DFT results

| Compound | Space group | System | Theory | Remark | Result | measured |
|---|---|---|---|---|---|---|
| beryllium mercury telluride (BeHg₂Te₃) | No. 36 | - | r2SCAN | doubtful: two programs disagree under PBEsol | extinction coefficient at 589 nm 0.684 | - |
| digallium pentatelluride | No. 87 | shear strain of +2.25% between the [001] and [100] directions | r2SCAN | - | calculated smallest direct gap 1.341 eV | Ga2Te5 (I4/m): smallest direct gap = 1.36 eV (film, optical absorption corrected for scattering) |